DFT results

Formula; Space group; Functional; Volume [Å³/atom]; observed
Ca2Bi; I4/mmm; r²SCAN; 33; volume 30.71 Å³/atom (diffraction)
BiCuSCl2; Cmcm; r²SCAN; 22; volume 21.81 Å³/atom (diffraction)